Measurements on CV2 (phase not stated) find a formation enthalpy of -147.5 kJ/mol (298 K). When CV2 in P-3m1 is calculated with GGA-PBE, the formation energy is -0.52 eV/atom.
In experiments on PtAl2 (Fm-3m) at ambient pressure, the band gap is 0 eV (a metal, no gap). When fluorite-type PtAl2 in Fm-3m (at 3 GPa) is calculated with GGA-PBEsol, the theoretical band gap is 0.00 eV.
When SnSiO3 in R-3 is calculated with GGA-PBEsol, the volume is 13.5 Å³/atom.
In the lab, unstrained BN (zinc blende (cubic), F-43m) shows a highest zone-centre phonon of 1056 cm⁻¹ (Raman scattering). We ran GGA-PBE on BN in F-43m (-4.5% biaxial strain in the (001) plane, other dimensions held) (remark: without LO-TO splitting) and found that its highest zone-center phonon frequency is 1182 cm-1.